PBEsol predicts that La2CdSnO6 (space group P2_1/c) (strained +1.2% in shear between [100] and [010]) has a calculated direct gap Eg,dir of 1.325 eV.
PBE0@PBE gives ilmenite-type MgGeO3 a calculated direct gap Eg,dir of 6.572 eV. Experiment gives MgGeO3 (Pbca) an optical gap of 5.68 eV (polycrystal, 295 K, diffuse reflectance).
PBEsol predicts that ordered LiTa0.5Nb0.5Se3 (space group R3) has a calculated direct gap Eg,dir of 0.649 eV.
HSE06@PBE gives AlF3 (space group Pm-3m) (-1% (001) biaxial strain) a calculated direct gap Eg,dir of 11.06 eV. In experiments on unstrained AlF3 (R-3c), the band gap is 11.0 eV (approximate value).
HSE06 predicts that CuAu-I-type GaAs0.5Sb0.5 has a calculated direct gap Eg,dir of 0.665 eV. In experiments on GaAs0.5Sb0.5 (alloy, F-43m), the band gap is 0.81 eV.
PBE0@PBE predicts that 14H-SiC (space group P3m1) (at a pressure of 7.5 GPa) has a calculated direct gap Eg,dir of 4.632 eV. Experimentally, SiC (3C, F-43m) at ambient pressure has a smallest direct gap of 6.0 eV (298 K).
HSE06@PBE predicts that PbGeO2 (space group Cm) has a calculated direct gap Eg,dir of 2.511 eV.
HSE06@PBE predicts that S (space group P3221) has a calculated direct gap Eg,dir of 3.092 eV.
PBE0 gives Li3Bi (space group P6_3/mmc) a calculated direct gap Eg,dir of 2.085 eV.
GW (G0W0 from PBE) predicts that rock-salt PbTe (space group Fm-3m) (+2.4% biaxial strain in the (111) plane, other dimensions held) has a calculated direct gap Eg,dir of 0.992 eV. Experimentally, unstrained PbTe (rocksalt, Fm-3m) has a smallest direct gap of 0.32 eV (300 K, direct).
PBEsol gives Al3P2As (space group P3m1) (uniaxially strained by +0.5% along [0001]) a calculated direct gap Eg,dir of 2.360 eV.
HSE06 predicts that GeSe (space group Fm-3m) (on the lattice of SnSe) has a calculated direct gap Eg,dir of 0.746 eV. When unstrained GeSe (orthorhombic layered, Pnma) is measured, the smallest direct gap is 1.21 eV (300 K, photoreflectance).
HSE03 gives GeTe (space group P6_3mc) a calculated direct gap Eg,dir of 1.524 eV.
LDA gives a two-dimensional (2D) nanosheet of GeBi2Te4 a calculated direct gap Eg,dir of 0.667 eV.
HSEsol gives ordered Hf0.5Zr0.5O2 (space group Pmmn) a calculated direct gap Eg,dir of 5.774 eV.
HSEsol predicts that MoSTe (space group P6_3mc) has a calculated direct gap Eg,dir of 1.832 eV.
HSE06 gives BaPbSn2O6 (space group Pmm2) a calculated direct gap Eg,dir of 3.418 eV.
GW (G0W0 from PBEsol) gives tetragonal BaTiO3 (space group P4mm) (uniaxially strained by +1% along [001]) a calculated direct gap Eg,dir of 3.892 eV. In the lab, unstrained BaTiO3 (tetragonal, P4mm) shows a smallest direct gap of 3.05 eV (single crystal, 298 K, from k^2 extrapolation, optical absorption edge).
PBEsol gives ordered Cd1.5Mg0.5SnO4 (space group Pm) a calculated direct gap Eg,dir of 0.926 eV.
HSE06@PBE gives nitratine (NaNO3) (space group R-3c) a calculated direct gap Eg,dir of 5.516 eV.
PBE gives BaMgTe2O7 (space group Ama2) a calculated direct gap Eg,dir of 1.834 eV.
GW (G0W0 from PBE) gives ZrNBr (space group Pmmn) (on the lattice of ZrNI) a calculated direct gap Eg,dir of 2.907 eV.
PBEsol gives ordered K0.5Na0.5TaO3 (space group P4/mmm) a calculated direct gap Eg,dir of 2.314 eV.
GW (G0W0 from PBE) gives cubic LaAlO3 (space group Pm-3m) (+3% biaxial strain in the (111) plane) a calculated direct gap Eg,dir of 4.616 eV. When unstrained LaAlO3 (perovskite, R-3c) is measured, the band gap is 5.6 eV.